* Heusler TiCu2Al, +1.2% biaxial strain in the (111) plane: r2SCAN volume 13.6 Å³ per atom; vs measured: unstrained TiCu2Al (Fm-3m): volume 13.66 Å³/atom (diffraction)
* Au7Ni2 (P-31m), -0.5% uniaxial strain along [1-100]: r2SCAN volume 16.1 Å³ per atom
* TiTaPt2AlCu3 (Pmm2), -1% biaxial strain in the (001) plane: PBEsol volume 14.0 Å³ per atom
* YLuK2F8 (P4/mmm): HSE06 calculated smallest direct gap 8.976 eV
* RbHg4P3 (R-3m): MACE-MPA-0 (machine-learned potential) elastic constant C44 8.88 GPa, Poisson's ratio (Hill average) 0.328, longitudinal speed of sound in a polycrystal 2.591 km/s, transverse speed of sound in a polycrystal 1.310 km/s, elastic Debye temperature 145.4 K
* CuBi2PtO6 (R3): PBEsol+DMFT largest lasting moment of a d shell in the paramagnet 0.906 μB, largest instantaneous moment of a d shell 0.973 μB
* C6H16O4P2 (P-1): r2SCAN+D3(BJ) calculated smallest direct gap 4.530 eV
* CuFe5Se8 (F-43m): PBEsol (remark: doubtful) density 6.840 g/cm³, mean distance to the nearest neighbour 2.273 Å, lattice constant a 9.818 Å, mean distance from the Fe site to its first shell of neighbours 2.362 Å
* Ba2IrRhNb2F2 (P-4m2): r2SCAN density of states within about 0.2 eV of the Fermi level 0.914 states/eV per atom
* hexagonal FeGe (P6/mmm): r2SCAN bulk modulus 113 GPa; vs measured: bulk modulus 135 GPa (hexagonal kagome parent cell, single crystal, high-pressure single-crystal XRD)
* CaPdSb (P63/mmc): PBEsol+SOC (remark: doubtful: it includes the strain energy of another functional's geometry) formation energy -0.85 eV per atom
* Al3B2Sb5 (I-4m2), -4.5% biaxial strain in the (001) plane: HSE06 calculated band gap 0.58 eV